Simulation summary

YAlN2 (No. 156); PBEsol; lattice parameter a: 3.459 Å; c: 5.436 Å; calculated density: 4.241 g/cm3; mean nearest-neighbour (NN) spacing: 1.977 Å
half-Heusler LuPtSb; PBEsol; lattice parameter a: 6.455 Å; calculated density: 12.14 g/cm3; mean nearest-neighbour (NN) spacing: 2.795 Å; average nearest-neighbor distance around Lu (CN = 4): 2.795 Å [observed: a = 6.468 Å (powder XRD)]
InAuCuSb (No. 156); PBEsol; lattice parameter a: 4.224 Å; c: 5.248 Å; calculated density: 10.18 g/cm3; mean nearest-neighbour (NN) spacing: 2.665 Å
cubic lithium sulphide, at 3 GPa; PBEsol; lattice parameter a: 5.537 Å; calculated density: 1.797 g/cm3; mean nearest-neighbour (NN) spacing: 2.398 Å; shortest S–neighbor distance in the first coordination shell: 2.398 Å; maximum distance from S to its first-shell neighbors: 2.398 Å; volumetric change: -6.118 % [observed: Li2S (antifluorite, Fm-3m) at ambient pressure: a = 5.708 Å; Li2S (cubic, Fm-3m) at ambient pressure: density 1.64 g/cm³ (298 K)]
ε-titanium dihydride, at 5 GPa; PBEsol; lattice parameter a: 3.153 Å; c: 4.070 Å; calculated density: 4.095 g/cm3; mean nearest-neighbour (NN) spacing: 1.876 Å; shortest H–neighbor distance in the first coordination shell: 1.876 Å; maximum distance from H to its first-shell neighbors: 2.229 Å [observed: TiH2 (I4/mmm) at ambient pressure: a = 3.163, c = 4.391 Å; TiH2 (face-centred tetragonal, I4/mmm) at ambient pressure: density 3.91 g/cm³]
InGaN2 (No. 160); PBEsol; lattice parameter a: 3.347 Å; c: 16.53 Å; calculated density: 6.605 g/cm3; mean nearest-neighbour (NN) spacing: 1.992 Å; shortest Ga–neighbor distance in the first coordination shell: 1.922 Å; maximum distance from Ga to its first-shell neighbors: 2.023 Å
NaHg2 (No. 191); PBEsol; lattice parameter a: 5.052 Å; c: 3.185 Å; calculated density: 10.01 g/cm3; mean nearest-neighbour (NN) spacing: 3.006 Å [observed: a = 5.029, c = 3.23 Å (modified AlB2 type), density 9.94 g/cm³ (modified AlB2 type)]
beta-cristobalite SiO2 (I-42d), -1.5% biaxial strain in the (001) plane; r2SCAN; lattice parameter a: 4.890 Å; c: 7.363 Å; calculated density: 2.267 g/cm3; mean nearest-neighbour (NN) spacing: 1.613 Å; shortest Si–neighbor distance in the first coordination shell: 1.613 Å; maximum distance from Si to its first-shell neighbors: 1.613 Å [observed: unstrained SiO2 (amorphous, fused quartz glass): density 2.2 g/cm³ (293 K); unstrained SiO2 (β-cristobalite, I-42d): a = 5.07, c = 7.17 Å]